IrPt2 (P-3m1) by BEEF-vdW -> atomic volume 15.5 Å³ per atom
orthorhombic Nb₃V (Cmcm) by DFT-r2SCAN -> atomic volume 16.9 Å³ per atom
trigonal NaLiHfF₆ (P312) by DFT-r2SCAN -> atomic volume 12.3 Å³ per atom
monoclinic Se (C2/m), P = 1 GPa by HSE06+D3(BJ) -> atomic volume 25.4 Å³ per atom [experimental value: Se (P21/c) at ambient pressure: volume = 28.47 Å³/atom (173 K, diffraction)]
rhombohedral ordered Ga₀.₅Al₀.₅N (R3m), P = 2 GPa by N12 -> atomic volume 10.6 Å³ per atom
NaYSeTe (R3m) by revPBE0 -> atomic volume 29.2 Å³ per atom
rhombohedral PbGeSi₈ (R3m) by GFN1-xTB (tight binding) -> atomic volume 23.9 Å³ per atom
trigonal GaAl₂PSb₂ (P3m1) by MS-B86bl -> atomic volume 26.9 Å³ per atom
rhombohedral Co₃IrGeSi₃ (R3) by PET-OMat-S (machine-learned potential) -> atomic volume 12.0 Å³ per atom
W2Mo4RuCu (Pmmm) by DFT-r2SCAN -> atomic volume 15.0 Å³ per atom
hexagonal Ti₄C₂SiSn (P-6m2) by PET-OMAD-S (machine-learned potential) -> atomic volume 13.6 Å³ per atom
tetragonal CuO (P4₂/mmc), +1.2% uniaxial deformation along [001] by DFT-PBEsol -> atomic volume 10.7 Å³ per atom [experimental value: unstrained CuO (C2/c): volume = 10.13 Å³/atom (diffraction)]
orthorhombic Ba₄Mg₂CuAuSn₄ (Imm2) by PET-OMat-S (machine-learned potential) -> atomic volume 33.7 Å³ per atom
trigonal MgTlBiCl₆ (P312) by DFT-PBEsol -> atomic volume 30.3 Å³ per atom
tetragonal MgAg₂GeSe₄ (I-4), +1.6% uniaxial deformation along [100] by DFT (LDA) -> atomic volume 24.5 Å³ per atom
r-BN (R3m) by GFN1-xTB (tight binding) -> atomic volume 9.2 Å³ per atom [experimental value: BN (F-43m): volume = 5.91 Å³/atom (diffraction)]
tetragonal Ir₂PdZn₄ (I4/mmm) by optB86b-vdW -> atomic volume 15.2 Å³ per atom
cubic TiO₂ (Fd-3m) by CHGNet 0.3.0 (machine-learned potential) -> atomic volume 24.7 Å³ per atom [experimental value: TiO2 (P42/mnm): volume = 10.38 Å³/atom (diffraction)]
TaTiCN (P-6m2) by SevenNet-0 (machine-learned potential) -> atomic volume 10.8 Å³ per atom
chalcopyrite MgSiAs₂ by DFT-r2SCAN -> atomic volume 23.4 Å³ per atom
η-AuSn4 (Ccce), -0.8% uniaxial strain along [001] by MACE-MPA-0 (machine-learned potential) -> atomic volume 26.1 Å³ per atom [experimental value: unstrained AuSn4 (Aea2): volume = 24.84 Å³/atom (diffraction)]
Mo2RhIr (Pmmm) by DFT-PBEsol -> atomic volume 14.4 Å³ per atom
rhombohedral MgSnPAs (R3m) by DFT (LDA) -> atomic volume 26.0 Å³ per atom
rhombohedral Y₂Sc₃N₅ (R3m) by DFT-PBEsol -> atomic volume 15.6 Å³ per atom